{"compound": "orthorhombic AlAuSe₂", "space_group": "Pmn2₁", "system": "uniaxially strained by +1.2% along [100]", "method": "PBE0@PBE", "theoretical direct band gap [eV]": 1.741}
{"compound": "rock-salt YN", "space_group": "Fm-3m", "method": "DFT-HSE06", "theoretical direct band gap [eV]": 1.515, "experiment": "smallest direct gap = 1.45 eV (powder, optical absorption edge)"}
{"compound": "monoclinic GaNaSi₂O₆", "space_group": "C2/c", "system": "uniaxially strained by +2.25% along [010]", "method": "HSE06@PBE", "theoretical direct band gap [eV]": 5.894}
{"compound": "monoclinic GeSi₃O₈", "space_group": "P2/m", "system": "uniaxially strained by +2% along [100]", "method": "DFT-PBEsol", "theoretical direct band gap [eV]": 3.775}